DFT results

SevenNet-l3i5 (machine-learned potential) run on Hf₂RuAu (space group Fm3̄m, cubic) finished: B0 = 167 GPa
PBEsol run on scandium(III) telluride (space group P2₁/m, monoclinic) finished: B0 = 35 GPa
PBEsol run on Ru₂Ga₃ (space group I4/mmm, tetragonal) finished: B0 = 191 GPa
LDA run on Sc₃Ag₂Ir (space group P3̄m1, trigonal) finished: B0 = 128 GPa
PET-OMat-S (machine-learned potential) run on Fe₂CoZn (space group P4mm, tetragonal) (remark: doubtful: it relaxed to a cell whose proportions differ from the given one's by over 8%) finished: B0 = 138 GPa
HSE06 run on HgAs₂ (space group Pna2₁, orthorhombic) finished: B0 = 48 GPa
PET-OMat-S (machine-learned potential) run on La₂ScAg (space group P4mm, tetragonal) finished: B0 = 34 GPa
HSE06 run on HfZrMn₄ (space group F4̄3m, cubic) (remark: doubtful) finished: B0 = 70 GPa
PBEsol run on rock-salt strontium sulfide (space group Fm3̄m, cubic) finished: B0 = 53 GPa; vs measured: bulk modulus = 58 GPa (powder)
PBEsol run on BaSi₄O₉ (space group C2, monoclinic) finished: B0 = 150 GPa
SevenNet-0 (machine-learned potential) run on K₄IBrCl₂F₄ (space group Amm2, orthorhombic) finished: B0 = 17 GPa
rev-vdW-DF2 run on LiSeSbS (space group Pm, monoclinic) finished: B0 = 32 GPa
WC run on CsNaHgS₂ (space group I4̄m2, tetragonal) finished: B0 = 24 GPa
PBEsol run on KNa2Sb (space group R3m) finished: B0 = 12 GPa
rev-vdW-DF2 run on Sc₂BiSe (space group R3̄m, rhombohedral) finished: B0 = 71 GPa
HSE06 run on CaZn₃Al (space group I4mm, tetragonal) finished: B0 = 55 GPa